{"formula": "InNaClI", "sg": "P4/mmm, #123", "xc": "GGA-PBEsol", "hole effective mass mh* harmonically averaged over directions [mₑ]": 0.136}
{"formula": "Al₂Hf₃Ca₃C₂", "sg": "P4̄m2, #115", "case": "[110] axis strained uniaxially by +1%", "xc": "RPBE", "electronic DOS in a window of about ±0.2 eV centered on the Fermi energy [states/eV per atom]": 0.341, "energy relative to the unstrained structure [meV atom⁻¹]": 0.944, "uniaxial tensile stress (negative in compression) [GPa]": 1.537}
{"formula": "GeSb₂Te₄", "case": "isolated sheet", "xc": "GGA-PBE", "lowest optical-branch frequency at the BZ center (negative for an imaginary mode) [1/cm]": 26.09}
{"formula": "MgGeN2", "sg": "P3m1", "xc": "PET-OMat-S (machine-learned potential)", "mean atomic volume [Å³ per atom]": 12.3}
{"formula": "hexagonal SnPt", "experiment": "a = 4.1, c = 5.432 Å (niggliite), density = 13.18 g/cm³ (niggliite, nickeline group)", "xc": "GGA-PBE", "lattice parameter a [Å]": 4.183, "c lattice constant [Å]": 5.513, "ρ [g/cm³]": 12.48, "mean nearest-neighbor separation [Å]": 2.768}
{"formula": "MoNbS₃Se", "sg": "P3m1, #156", "case": "-1.2% biaxial strain parallel to (101̄0)", "xc": "rev-vdW-DF2", "c lattice constant [Å]": 12.18, "ρ [g/cm³]": 5.370, "mean nearest-neighbor separation [Å]": 2.457, "shortest bond length from Se to its first coordination sphere [Å]": 2.537, "first-shell Se bond distance (max.) [Å]": 2.547, "ε⊥ (normal to the (101̄0) plane) [%]": 0.423}
{"formula": "NiFe", "sg": "Pm3̄m, #221", "xc": "MS2", "calculated VBM–CBM gap [eV]": 0.00}
{"formula": "AlGaFe₄B₄", "sg": "Cmmm, #65", "xc": "GGA-PBEsol", "formation energy per atom [eV/atom]": -0.39}
{"formula": "AlW₆SiC₄", "sg": "P6̄m2, #187", "xc": "GGA-PBEsol", "mean atomic volume [Å³ per atom]": 12.1}
{"formula": "LaCo2B2", "sg": "I4/mmm", "case": "-0.8% biaxial strain in the (001) plane", "experiment": "unstrained LaCo2B2 (I4/mmm): a = 3.616 Å (298 K)", "xc": "r²SCAN", "lattice parameter a [Å]": 3.554, "c lattice constant [Å]": 10.33, "ρ [g/cm³]": 7.088, "mean nearest-neighbor separation [Å]": 2.185, "shortest bond length from La to its first coordination sphere [Å]": 3.055, "first-shell La bond distance (max.) [Å]": 3.554}
{"formula": "WNbMo2", "sg": "C2/m", "xc": "revTPSS", "calculated VBM–CBM gap [eV]": 0.00}
{"formula": "Ba2YTaO6", "sg": "Fm-3m", "xc": "GGA-PBEsol", "remark": "without LO-TO splitting", "highest phonon wavenumber at q = 0 (without LO–TO splitting) [1/cm]": 824}
{"formula": "alpha-Si₃N₄", "case": "+2.4% biaxial strain parallel to (112̄0)", "experiment": "unstrained Si3N4 (P31c): optical gap = 5.6 eV (powder, diffuse reflectance edge)", "xc": "GFN1-xTB (tight binding)", "calculated lowest direct bandgap [eV]": 5.086}
{"formula": "In3GaSe4", "case": "sheet, +4.8% uniaxial strain in its plane, at right angles to a shortest lattice vector", "xc": "GGA-PBE", "in-plane lateral strain [%]": -1.042}
{"formula": "RuWNb₂O₈", "sg": "Pmmm, #47", "xc": "GGA-PBEsol", "calculated VBM–CBM gap [eV]": 0.00}
{"formula": "Au₂Li", "sg": "P6/mmm, #191", "xc": "GGA-PBE", "mean atomic volume [Å³ per atom]": 18.1}